Computed values

Task: estimate the PBE result for Zr₅Ni₃B in P6₃/mcm.
Answer: net magnetic moment 0.00 μB/atom

Q: What does vdW-DF-cx give for Sn₂AsI in R3̄m (at 1.5 GPa) (remark: doubtful)?
A: The density of states within about 0.2 eV of the Fermi level is 0.130 states/eV per atom.

Q: What does GFN1-xTB (tight binding) give for SiGe in Imm2?
A: The calculated band gap is 0.28 eV.
As measured, Si0.5Ge0.5 (alloy, amorphous) has an optical gap of 1.45 eV (film, hydrogenated a-Si,Ge:H, about 50 at.% Ge, glow discharge, Tauc plot).

Task: estimate the PBE result for K₃CoF₆ in Fm3̄m.
Answer: density of states within about 0.2 eV of the Fermi level 0.756 states/eV per atom, spin polarisation near the Fermi level -99.99 % and largest spin moment on one atom 3.115 μB

Q: What does LDA give for YNbO₄ in Cmmm (at 2.5 GPa)?
A: The calculated band gap is 2.20 eV.
Measurements on YNbO4 (C2/c) find an optical gap of 4.4 eV (at an unstated temperature, from Tauc plots of transmittance, on a single crystal).

Q: What does HSE06 give for CoCl₂ in P3̄m1?
A: The largest spin moment on one atom is 2.689 μB.
In the lab, CoCl2 (rhombohedral, R-3m) shows an ordered moment of 3.1 μB (for Co, neutron diffraction).

Task: estimate the PET-OMAD-S (machine-learned potential) result for AgCuAs₂S₂ in Pmn2₁ (-0.5% [100] uniaxial strain).
Answer: volume 20.7 Å³/atom

Task: estimate the LDA result for ordered Hf₀.₇₅Zr₀.₂₅O₂ in P4̄2m (+1% [001] uniaxial strain).
Answer: volume 10.7 Å³/atom

Q: What does r²SCAN give for Hf₂SnGeO₈ in Cmmm (+0.75% equibiaxial strain in (010))?
A: The calculated smallest direct gap is 2.525 eV.

Task: estimate the LDA result for AlSb.
Answer: volume 28.4 Å³/atom
As measured, it has a volume of 28.86 Å³/atom (diffraction).

Task: estimate the PBE result for KTiOTe in Pmm2.
Answer: longest distance from Ti to its first shell of neighbours 1.935 Å

Q: What does PET-OMAD-S+D3(BJ) (machine-learned potential) give for YSc₄InN₆ in Cm?
A: The shear modulus (Hill average) is 136.5 GPa, the Young's modulus (Hill average) is 331.6 GPa, the Poisson's ratio (Hill average) is 0.215, the longitudinal speed of sound in a polycrystal is 8.218 km/s, the transverse speed of sound in a polycrystal is 4.954 km/s and the elastic Debye temperature is 719.7 K.

Q: What does HSE06@PBE give for HfZr₂SiO₈ in C2/m?
A: The calculated band gap is 4.41 eV.

Q: What does r²SCAN give for Ga₃Al₃N₃As₂P in P31m (-3.6% equibiaxial strain in (0001))?
A: The density of states within about 0.4 eV of the Fermi level is 0.103 states/eV per atom, the energy relative to the unstrained cell is 29.70 meV/atom and the mean in-plane stress, positive in tension is -8.583 GPa.

Task: estimate the MACE-MPA-0+D3(BJ) (machine-learned potential) result for BeCd₄Zn₃Te₈ in Pm.
Answer: formation energy -0.33 eV/atom

Q: What does PET-OMAD-S (machine-learned potential) give for delafossite CuTaN2 in R-3m (-1.6% biaxial strain in the (10-10) plane)?
A: The energy relative to the unstrained cell is 6.358 meV/atom and the mean in-plane stress, positive in tension is -5.807 GPa.